formula; space group; case; lab value; theory; result
Cu2Ga2S3Se; Pc; -; -; DFT-PBEsol; "density 4.814 g/cm³; mean distance to the nearest neighbour 2.289 Å; lattice constant a 6.515 Å; lattice constant b 7.575 Å; lattice constant c 6.531 Å; β of the conventional cell 109.0 °"
monoclinic NaOH; -; -; volume 10.98 Å³/atom (diffraction); DFT-PBEsol; volume 10.4 Å³/atom
tetragonal La2Ag2Si3O10; I4/mmm, #139; -; -; DFT-PBEsol; volume 10.9 Å³/atom
Cu4PtNi2Al; R-3m; at 12 GPa; -; DFT-PBEsol; "lattice constant a 3.986 Å; lattice constant c 19.59 Å; density 10.97 g/cm³; mean distance to the nearest neighbour 2.407 Å; shortest distance from Pt to its first shell of neighbours 2.466 Å; longest distance from Pt to its first shell of neighbours 2.494 Å"